Simulation summary

crystal  space group  case  theory  remark  result  measured
CsCl-type PdLi  Pm-3m, No. 221  +1% (001) biaxial strain  PBEsol  -  density of states within about 0.2 eV of the Fermi level 0.348 states/eV per atom; mean Fermi velocity 7.427 10⁵ m/s; energy relative to the unstrained cell 0.582 meV/atom; mean in-plane stress, positive in tension 0.818 GPa  -
TiCrN2  P3m1, No. 156  -0.75% uniaxial deformation along [0001]  PBE  -  density of states within about 0.2 eV of the Fermi level 0.674 states/eV per atom; mean Fermi velocity 3.352 10⁵ m/s; spin polarisation near the Fermi level -18.97 %; largest spin moment on one atom 2.100 μB; energy relative to the unstrained cell 0.179 meV/atom; uniaxial stress, positive in tension -0.661 GPa  -
Cd2Hg2SSeTe2  Pmm2  -  SCAN  doubtful: it includes the strain energy of another functional's geometry  energy of formation -0.38 eV per atom  -
FeInGaO4  R3m  -  SevenNet-l3i5 (machine-learned potential)  not the ground state  elastic constant C44 35.56 GPa; Poisson's ratio (Hill average) 0.368; longitudinal speed of sound in a polycrystal 5.608 km/s; transverse speed of sound in a polycrystal 2.560 km/s; elastic Debye temperature 371.5 K  -
ScBSb2  P3m1, No. 156  -  PBEsol  -  volume 22.5 Å³ per atom  -
Hf2ZrSiO8  Amm2  on the lattice of Hf2ZrTiO8  PBEsol  doubtful  mean electron mass 1.14 electron masses  -
ordered Hf0.5Ti0.5O2  Pmmn, No. 59  P = 5 GPa  PBE  -  mean electron mass 0.97 electron masses  -
V2Al  P42/mnm  -  PBE  -  computed band gap 0.00 eV  -
Pb2HfNbO6  P4mm, No. 99  -  SevenNet-l3i5 (machine-learned potential)  -  lowest optical phonon at the zone centre (negative if imaginary) -62.29 cm⁻¹  -
SrCaTiSnO6  I-4, No. 82  -1% (100) biaxial strain  PBE  -  lattice constant c 7.988 Å; density 5.223 g/cm³; mean distance to the nearest neighbour 2.082 Å; shortest distance from Sr to its first shell of neighbours 2.580 Å; longest distance from Sr to its first shell of neighbours 3.084 Å; strain normal to the (100) plane 0.794 %  -
BaCd2PAs  P4mm, No. 99  -  PBEsol  -  energy of formation -0.50 eV per atom  -
ordered Si0.5Sn0.5  C222, No. 21  -  MACE-MPA-0 (machine-learned potential)  -  volume 21.8 Å³ per atom  -
TaMoS4  P-6m2  -  LDA (VWN)  -  density of states within about 0.2 eV of the Fermi level 0.395 states/eV per atom  -
CrCoSeTe  P3m1, No. 156  -  LDA  doubtful: it includes the strain energy of another functional's geometry  energy of formation 0.04 eV per atom  -
HfZrAs3Se  P4mm, No. 99  +2% (110) biaxial strain  LDA  -  volume 18.9 Å³ per atom  -
Ca2In2O5  C2/c, No. 15  -  LDA  -  mean electron mass 0.21 electron masses  -
GaAl2B2As5  Imm2, No. 44  -3% strain along [100], no Poisson relaxation  PBEsol  without LO-TO splitting  top optical phonon 624 cm⁻¹  -
NiSi  Pmmn, No. 59  -  PBEsol  -  volume 11.3 Å³ per atom  NiSi (Pnma): volume = 12.10 Å³/atom (diffraction)
CrTaNbC3  P3m1  -  MS2  -  density of states within about 0.2 eV of the Fermi level 0.223 states/eV per atom; spin polarisation near the Fermi level -34.95 %; largest spin moment on one atom 1.957 μB  -
Ni2RuGe  Fm-3m, No. 225  -  AM05  doubtful  largest spin moment on one atom 0.000 μB  -
LaCuSbCl  R3m, No. 160  -  PET-MAD-S 1.6 (machine-learned potential)  -  elastic constant C11 30.50 GPa; elastic constant C12 13.53 GPa; elastic constant C13 23.85 GPa; elastic constant C33 69.37 GPa; elastic constant C44 -9.97 GPa  -
Mo3Co3Ge2Si  P-6  -  PBEsol  -  volume 12.9 Å³ per atom  -
GeHfO4  Cmmm, No. 65  -  PBE  -  lattice constant a 6.564 Å; lattice constant b 6.700 Å; lattice constant c 3.074 Å; density 7.743 g/cm³; mean distance to the nearest neighbour 1.959 Å  -
InGa3Sb3As  Cm, No. 8  -  LDA  -  elastic Debye temperature 257.1 K  -